Simulation summary

1. cubic Li3Sb, +2.4% biaxial strain in the (111) plane, other dimensions held: GLLB-SC calculated E_g (direct) 2.908 eV [expt.: Li3Sb (Fm-3m): smallest direct gap 3.1 eV (film, optical)]
2. rock-salt AgCl (Fm-3m): r2SCAN+D4 calculated E_g (direct) 3.586 eV [expt.: smallest direct gap 5.1 eV (roughly, at an unstated temperature, from the absorption edge)]
3. YInO3 (R32), on the lattice of YScO3: PBEsol calculated E_g (direct) 2.944 eV
4. Ga8SnGeO16 (P-1), -1% biaxial strain in the (010) plane: SCAN calculated E_g (direct) 2.827 eV
5. Hf5S7Se3 (P3m1): r2SCAN+D3(BJ) calculated E_g (direct) 1.224 eV
6. Ga2SeS (Cm): PBEsol+D3(BJ) calculated E_g (direct) 1.153 eV
7. ScGa2N3 (P3m1): PW91 calculated E_g (direct) 2.149 eV
8. ScIn4GaN6 (C2/m), -2.4% biaxial strain in the (001) plane: PBEsol calculated E_g (direct) 0.710 eV